{"compound": "tetragonal BeSiB2N4", "space_group": "No. 121", "method": "r²SCAN", "cell volume per atom [Å³/atom]": 7}
{"compound": "trigonal zirconium disulfide", "space_group": "No. 164", "expt.": "band gap 1.68 eV (1T octahedral layered)", "method": "HSE06+D3", "theoretical band gap Eg [eV]": 1.4}
{"compound": "AuAlSnTe4", "space_group": "I-4", "system": "temperature: 300", "method": "r2SCAN+rVV10", "phonon thermal conductivity κph in the direction where it is highest, from the Boltzmann equation with r2SCAN at 300 K [W/m·K]": 0.95, "r2SCAN-BTE orientationally averaged lattice thermal conductivity at 300 K in the isotopically pure limit [W/m·K]": 0.92, "τ_4ph⁻¹/τ_tot⁻¹ for heat-carrying modes (r2SCAN-BTE, T = 300 K) [%]": 21.8, "phonon mean free path at 50% cumulative lattice thermal conductivity at 300 K (BTE, r2SCAN) [nm]": 39.7, "r2SCAN phonon thermal conductivity in the a direction at 300 K from Boltzmann transport theory [W/m·K]": 0.95, "b-axis lattice thermal conductivity at 300 K from the Boltzmann transport equation with r2SCAN [W/m·K]": 0.95}
{"compound": "tetragonal SnPbPd6", "space_group": "No. 123", "system": "(111)-oriented surface", "method": "r²SCAN", "γ_surf [J m⁻²]": 1.3}
{"compound": "tetragonal Th5Bi2La2O10", "space_group": "No. 139", "method": "HSE", "theoretical band gap Eg [eV]": 1.0}
{"compound": "tetragonal ThPb2S4", "space_group": "No. 122", "method": "r²SCAN", "cell volume per atom [Å³/atom]": 24}
{"compound": "rhombohedral BiLuO3", "space_group": "No. 161", "method": "r²SCAN", "rigidity modulus [GPa]": 31, "E [GPa]": 79}
{"compound": "rhombohedral Zr5C4O", "space_group": "No. 166", "method": "r²SCAN", "cell volume per atom [Å³/atom]": 13}
{"compound": "monoclinic TaHg2Bi2O4F4", "space_group": "No. 14", "method": "r2SCAN+rVV10", "width of the transparency window above the lowest plasmon [eV]": 2.09, "width of the photon-energy interval showing hyperbolic behaviour [eV]": 1.71, "C* (CIE L*C*h)": 27, "L* colour parameter": 51, "a* value": 19, "b* component in CIE L*a*b* color space": 19}
{"compound": "trigonal ordered Mg0.25Zn0.75O", "space_group": "No. 156", "method": "r²SCAN", "calculated density [g/cm^3]": 5.00, "energy relative to competing phases [meV/atom]": 27, "cohesive energy Ec [eV atom⁻¹]": 4.13}
{"compound": "trigonal GaAsHI", "space_group": "No. 156", "method": "r2SCAN+rVV10 with independent particles and HSE06's gap, where absorption reaches 1 per μm", "threshold energy hν for an absorption coefficient of 1 per micron [eV]": 1.11}
{"compound": "tetragonal Pd2Fe", "space_group": "No. 139", "method": "r²SCAN", "largest atomic magnetic moment [μ_B]": 3.35, "magnetisation μ0M [T]": 1.07, "magnitude of the spin polarization at the Fermi level [%]": 59, "energy by which FM order is favored over the best competing order [meV per magnetic atom]": 24}
{"compound": "YAsO3", "space_group": "P21/c", "method": "r2SCAN+rVV10", "calculated density [g/cm^3]": 4.73, "energy relative to competing phases [meV/atom]": 61, "cohesive energy Ec [eV atom⁻¹]": 5.85}
{"compound": "trigonal ordered NaMg0.5Cd0.5P", "space_group": "No. 156", "method": "TASK", "theoretical TASK lowest direct band gap minus fundamental band gap [eV]": 0.00}
{"compound": "AgCuO2", "space_group": "P63/mmc", "expt.": "AgCuO2 (R-3m): volume 12.39 Å³/atom (diffraction)", "method": "r2SCAN+U", "cell volume per atom [Å³/atom]": 12}
{"compound": "ZnTiMoO6", "space_group": "R3", "method": "r2SCANh", "magnetic moment [μB/atom]": 0.0}
{"compound": "hexagonal Nb2AsSe2", "space_group": "No. 194", "method": "r²SCAN", "magnetic moment [μB/atom]": 0.0}
{"compound": "orthorhombic Sn2BiTe3", "space_group": "No. 63", "system": "(010)-oriented surface", "method": "r2SCAN+rVV10", "γ_surf [J m⁻²]": 0.3}
{"compound": "orthorhombic GaMnN2", "space_group": "No. 33", "system": "double counting: fixed, bands: r2scan, kelvin: 600", "method": "r2SCAN+DMFT at 600 K with a fixed double counting, paramagnetic, with an assumed rate for phonons", "ρ_DMFT(600 K) [μΩ cm]": 364, "Seebeck coefficient S of the paramagnetic phase at T = 600 K from DMFT [μV K⁻¹]": -7}
{"compound": "monoclinic alumina", "space_group": "No. 8", "expt.": "Al2O3 (corundum, R-3c): highest zone-centre phonon 751 cm⁻¹ (ceramic, Raman backscattering)", "method": "r²SCAN", "remark": "without LO-TO splitting", "maximum zone-center phonon frequency (no LO-TO splitting) [cm^-1]": 986}
{"compound": "rhombohedral Lu2PSe", "space_group": "No. 166", "method": "G0W0@r2SCAN", "hot-electron lifetime at 2 eV (G0W0) [fs]": 7.6, "G0W0 electron inelastic mean free path at 2 eV [nm]": 4.5, "G0W0 electron inelastic mean free path at 5 eV [nm]": 0.9, "inelastic lifetime τ of 2 eV holes in the G0W0 approximation [fs]": 11.8, "G0W0 hole inelastic mean free path at 2 eV [nm]": 5.3}
{"compound": "Rb6Cr7Te10", "space_group": "C2/m", "system": "temperature: 300", "method": "Boltzmann equation in PET-OMat, on a structure that the potential relaxed and DFT didn't", "average fractional linewidth Γ/ω at T = 300 K from the phonon BTE with an ML potential [%]": 10.55}
{"compound": "triclinic Sn2As5", "space_group": "No. 2", "method": "r²SCAN", "magnetic moment [μB/atom]": 0.0}
{"compound": "tetragonal Cu3Ta", "space_group": "No. 129", "method": "r²SCAN", "rigidity modulus [GPa]": 52, "E [GPa]": 143}